Q: What does PBEsol give for MoN2Zr (R-3m)?
A: The heat of formation is -1.1 eV atom⁻¹.

Q: What does LDA give for GePbPt2 (Pmn2_1)?
A: The heat of formation is -0.3 eV atom⁻¹.

Q: What does PBE give for Co8Sm3Sn4 (P6_3mc)?
A: The heat of formation is -0.3 eV atom⁻¹.

Q: What does PBE give for InGaS2 (P4/mmm)?
A: The heat of formation is -0.4 eV atom⁻¹.

Task: estimate the r2SCAN result for CNTaW (Pmm2) (remark: doubtful: it includes the strain energy of another functional's geometry).
Answer: heat of formation -0.7 eV atom⁻¹

Q: What does PBE give for MgZn2S2Se (P3m1)?
A: The heat of formation is -1.0 eV atom⁻¹.

Q: What does r2SCAN give for B2 GaRu?
A: The heat of formation is -0.3 eV atom⁻¹.
In experiments on GaRu (Pm-3m), the formation enthalpy is -70.8 kJ/mol (give or take 0.024, by direct synthesis calorimetry).

Task: estimate the r2SCAN result for Li3YBr6 (Fm-3m).
Answer: heat of formation -1.8 eV atom⁻¹

Q: What does RPBE give for CsAlF4 (I-4m2)?
A: The heat of formation is -3.2 eV atom⁻¹.

Q: What does r2SCAN give for GeSi (P6_3/mmc)?
A: The heat of formation is 0.5 eV atom⁻¹.

Task: estimate the PBE result for Au2CaSe4Zr (I-4m2).
Answer: heat of formation -0.8 eV atom⁻¹

Task: estimate the rev-vdW-DF2 result for Ge3Si3Sn2 (P3m1).
Answer: heat of formation 0.1 eV atom⁻¹

Task: estimate the PBEsol result for AgCaP (P-62m).
Answer: heat of formation -0.8 eV atom⁻¹

Task: estimate the PBE result for Al4S2SeTe (Fmm2).
Answer: heat of formation -0.5 eV atom⁻¹

Q: What does PET-OMat-S (machine-learned potential) give for GeSi2C2Sn (P3m1) (remark: doubtful: it includes the strain energy of another functional's geometry)?
A: The heat of formation is 0.1 eV atom⁻¹.

Task: estimate the PBEsol result for Al3Nb3N8 (Pm).
Answer: heat of formation -1.0 eV atom⁻¹

Task: estimate the PBE result for Mo2SSe3 (P3m1) (remark: doubtful: it includes the strain energy of another functional's geometry).
Answer: heat of formation -0.7 eV atom⁻¹

Q: What does PET-OMAD-S (machine-learned potential) give for ZrSi2Ge3 (Cm)?
A: The heat of formation is 0.0 eV atom⁻¹.

Task: estimate the PBEsol result for In2N5Sc2Y (Cmcm) (remark: doubtful: it includes the strain energy of another functional's geometry).
Answer: heat of formation -1.1 eV atom⁻¹

Task: estimate the r2SCAN result for HfO6Pb2Ti (P4/mmm) (relaxed from Pmmm).
Answer: heat of formation -2.7 eV atom⁻¹

Q: What does PBE give for Se3Te5V2W2 (P3m1) (ferromagnetically ordered) (remark: doubtful: it includes the strain energy of another functional's geometry)?
A: The heat of formation is -0.3 eV atom⁻¹.

Q: What does PBEsol give for AsGaInN (Pmm2)?
A: The heat of formation is 0.0 eV atom⁻¹.

Q: What does PBE give for HgN2Zr2 (P4mm)?
A: The heat of formation is -0.8 eV atom⁻¹.

Task: estimate the PET-OMat-S (machine-learned potential) result for HgS2Zn (P3m1).
Answer: heat of formation -0.4 eV atom⁻¹

Q: What does r2SCAN give for γ-Si3N4 (Fd-3m) (remark: doubtful: it includes the strain energy of another functional's geometry)?
A: The heat of formation is -1.1 eV atom⁻¹.
In the lab, it shows a formation enthalpy of -776 kJ/mol (powder, oxide melt drop solution calorimetry).

Q: What does LDA give for MoVS4 (P-6m2) (remark: doubtful: it includes the strain energy of another functional's geometry)?
A: The heat of formation is -1.2 eV atom⁻¹.

Q: What does PET-MAD-S 1.6 (machine-learned potential) give for a two-dimensional structure of Cl2Zr?
A: The heat of formation is -1.9 eV atom⁻¹.

Task: estimate the PET-OMat-S (machine-learned potential) result for PtPdFe2 (Pmmm).
Answer: heat of formation -0.2 eV atom⁻¹

Task: estimate the LDA result for GaIn3Pt2 (P-4m2).
Answer: heat of formation -0.5 eV atom⁻¹

Q: What does PBE+D3(BJ) give for InAl2As2Sb (Imm2) (remark: doubtful: it includes the strain energy of another functional's geometry)?
A: The heat of formation is -0.2 eV atom⁻¹.

Task: estimate the PBE result for GeNi2Si (Pmm2).
Answer: heat of formation -0.3 eV atom⁻¹

Q: What does PBEsol give for C3CrNbTa (Imm2)?
A: The heat of formation is -0.3 eV atom⁻¹.